Computed values

Ru2YSi2 [I4/mmm] by GGA-PBEsol (remark: without LO-TO splitting) => ω_max(Γ) 403 1/cm
rubidium nickel tribromide [P6_3/mmc], lattice parameters set to RbNiCl3 values by GGA-PBE => mean nearest-neighbor separation 2.726 angstrom, average Br-site bond length (2 nearest neighbors) 2.519 angstrom
NbTa [Cmmm] by r²SCAN => near-Fermi-level density of states (DOS, window half-width ≈ 0.2 eV) 1.341 states/eV per atom, ⟨v_F⟩ 5.547 10⁵ m/s, shear modulus (VRH average) 48.94 GPa, VRH Young's modulus 135.1 GPa, Poisson's ratio (Voigt–Reuss–Hill average) 0.380, polycrystalline longitudinal sound velocity 4.486 km/s
ZnMg5O6 [C2/m], +2% equibiaxial strain in (001) by GGA-PBE => average electron effective mass 0.31 m_e
In2NSe [R-3m], lattice parameters set to In2NTe values by GGA-PBE => mean nearest-neighbor separation 2.666 angstrom, average Se-site bond length (6 nearest neighbors) 2.981 angstrom
WCu [P4/mmm] by DFT-LDA => volume per atom 13.2 A^3/atom
MoWTe4 [P2_1/m], uniaxial [010] strain of -3.6% by r2SCAN+D3(BJ) => unit-cell edge length a 6.361 angstrom, unit-cell parameter b 3.373 angstrom, lattice parameter c 14.42 angstrom, crystallographic density D_x 8.507 g/cc, mean nearest-neighbor separation 2.727 angstrom, shortest Mo–X distance (X in the first shell) 2.684 angstrom
CuCo [P-6m2] by GGA-PBE => near-Fermi-level density of states (DOS, window half-width ≈ 0.2 eV) 0.978 states/eV per atom, ⟨v_F⟩ 3.192 10⁵ m/s, DOS spin polarization near E_F -64.57 %, largest on-site spin moment 1.586 μ_B
Tl2CsScF6 [I4/m], at 4 GPa by r²SCAN => unit-cell edge length a 6.225 angstrom, lattice parameter c 9.530 angstrom, crystallographic density D_x 6.301 g/cc, mean nearest-neighbor separation 2.224 angstrom, shortest F–X distance (X in the first shell) 1.997 angstrom, maximum first-shell bond length around fluorine 2.018 angstrom
SnGe2SiO8 [Pmmm], uniaxial [010] strain of -1% by rigid-ion Morse (force field) => volume per atom 9.7 A^3/atom
α-cesium tin iodide by GGA-PBEsol => volume per atom 46.6 A^3/atom [experiment: CsSnI3 (Pnma): volume 43.59 Å³/atom (300 K, diffraction)]
IrWO5 [Amm2], +1.6% biaxial strain in the (001) plane by DFT-LDA => near-Fermi-level density of states (DOS, window half-width ≈ 0.2 eV) 0.289 states/eV per atom